First-principles data

Q: What does rev-vdW-DF2 give for 6R-TaS2 (space group R3m) (-4.5% biaxial strain in the (0001) plane)?
A: The density of electronic states g(E) within roughly 0.2 eV on either side of the Fermi level is 0.542 states/eV per atom, the energy difference ΔE with respect to the unstrained lattice is 64.00 meV per atom and the average in-plane stress (tensile positive) is -12.38 GPa.

Q: What does r2SCAN meta-GGA give for monoclinic AlNbO4 (space group C2/m) (under uniaxial strain of -0.75% in the [010] direction)?
A: The cell volume per atom is 11.7 A^3/atom.

Q: What does HSE06 hybrid DFT give for YCo (space group Cmcm) (-3% uniaxial strain along [100])?
A: The theoretical bandgap is 0.00 eV.

Q: What does SevenNet-0 (machine-learned potential) give for the Lu-Zn-Ga compound Lu9ZnGa2 (space group Cmmm) (remark: doubtful: it relaxed to a cell whose proportions differ from the given one's by over 8%)?
A: The modulus of rigidity (Hill average) is 8.06 GPa, the VRH-averaged elastic modulus E is 23.09 GPa, the ν_VRH is 0.432, the vL (polycrystal) is 2.656 km/s, the transverse elastic wave velocity in the polycrystal is 0.916 km/s and the θD^el is 105.2 K.

Q: What does HSE06 hybrid DFT give for SrIn4Ge3 (space group P4/mmm)?
A: The density of electronic states g(E) within roughly 0.2 eV on either side of the Fermi level is 0.345 states/eV per atom.

Q: What does r2SCAN meta-GGA give for Bi2RuAlO6 (bismuth ruthenium aluminum oxide) (space group R-3) (ε_biax = +0.5% in the (0001) plane)?
A: The cell volume per atom is 11.8 A^3/atom.

Task: estimate the r2SCAN+rVV10 result for CoAsO4 (space group Pnc2) (remark: doubtful: two programs disagree under rev-vdW-DF2).
Answer: hole effective mass mh* harmonically averaged over directions 2.760 mₑ and structural energy difference relative to the P2/m form -38.54 meV per atom

Task: estimate the MACE-MPA-0+D3(BJ) (machine-learned potential) result for Ag3NbO4 (space group I-42m).
Answer: cell volume per atom 16.8 A^3/atom

Task: estimate the DFT (PBEsol) result for Gd2BiO2 (space group I4/mmm) (+2% biaxial strain in the (001) plane).
Answer: cell parameter a 3.948 Å, unit-cell edge length c 13.30 Å, density ρ 8.898 g/cm³, average distance from each atom to its closest neighbor 2.521 Å, minimum first-shell coordination distance d_min of O 2.258 Å and maximum first-shell O–neighbour separation r_max 2.258 Å
In experiments on unstrained Gd2BiO2 (I4/mmm), a = 3.918 Å (powder).

Task: estimate the PET-OMat-S (machine-learned potential) result for InB2NAs2 (space group P3m1).
Answer: E_form 0.20 eV atom⁻¹

Q: What does HSE06 hybrid DFT give for Ag2CdGeSSe3 (space group Cm)?
A: The cell volume per atom is 25.7 A^3/atom.

Q: What does PBEsol+DMFT give for AlCoAg14 (space group Cmmm)?
A: The largest local d moment surviving at long times in the paramagnet is 1.858 μB and the maximum instantaneous local moment of a d shell is 1.942 μB.

Q: What does r2SCAN-L give for Ag3AlS4 (silver aluminum sulfide) (space group Pc) (remark: doubtful: it includes the strain energy of another functional's geometry)?
A: The relative energy vs. I-42m ordering is 11.17 meV per atom.

Q: What does PET-OMat-S (machine-learned potential) give for Y2NiGe3 (yttrium nickel germanide) (space group P6/mmm) (ε_biax = +3% in the (11-20) plane)?
A: The cell volume per atom is 20.6 A^3/atom.

Task: estimate the DFT (PBEsol) result for Au2CuSb4 (gold copper antimonide) (space group R-3m).
Answer: cell volume per atom 22.9 A^3/atom

Task: estimate the HSE06 hybrid DFT result for the Ti-Ga compound TiGa3 (space group Pm-3m).
Answer: E_form -0.34 eV atom⁻¹